Compound	Space group	Case	Theory	Remark	Result	expt.
Mg3Cd3Se2Te4	P3m1	-	GGA-PBEsol	-	calculated smallest direct gap 0.908 eV	-
CuAu-ordered InGaP₂	-	uniaxially strained by -0.5% along [001]	HSE06 hybrid DFT	-	calculated smallest direct gap 1.817 eV	unstrained Ga0.5In0.5P (alloy, F-43m): band gap = 1.9 eV (298 K, direct, random alloy (disordered Ga/In))
monoclinic lanthanum ditelluride (LaTe₂)	#12	-	DFT-LDA	-	calculated smallest direct gap 0.821 eV	-
tetragonal InAlN₂	#122	-	r2SCAN+rVV10	-	calculated smallest direct gap 1.807 eV	Al0.5In0.5N (alloy, wurtzite, P63mc): optical gap = 2.56 eV (film, sputtered on sapphire, degenerate n-type 10^20-10^21 cm-3, Burstein-Moss shifted)
GeSi9C2	Pmm2	+1.6% uniaxial strain along [100]	MS0	doubtful: the gap is so narrow that the bands may be crossed or inverted	calculated smallest direct gap 0.125 eV	-
rhombohedral BaGa₂B₂O₇	#155	lattice fixed to that of SrGa₂B₂O₇	MS-PBEl	-	calculated smallest direct gap 4.787 eV	-
ScSbO4	Cmmm	+0.8% uniaxial strain along [010]	HSE06 hybrid DFT	-	calculated smallest direct gap 3.395 eV	-
scheelite-type BaWO4	I41/a	-	DD-r2SCANH+SOC	-	calculated smallest direct gap 7.924 eV	-
orthorhombic InBiS₃	#36	-	HSE06+D3(BJ)	-	calculated smallest direct gap 2.363 eV; hole mass (harmonic mean over directions) 0.641 m_e	InBiS3 (Pnma): band gap = 1.3 eV (film, 500 nm, optical absorption)
trigonal MgHgTe₂	#156	-	HSE06 hybrid DFT	-	calculated smallest direct gap 1.001 eV; hole mass (harmonic mean over directions) 0.212 m_e	-
monoclinic SbS₂	#12	biaxially strained by +1% in the (001) plane, cell otherwise fixed	HSE06+D3(BJ)	-	calculated smallest direct gap 1.166 eV; energy relative to the unstrained cell 1.552 meV/atom; mean in-plane stress, positive in tension 1.119 GPa	-
In3BP4	Pmm2	on the lattice of Ga3BP4	HSE12s	-	calculated smallest direct gap 0.742 eV	-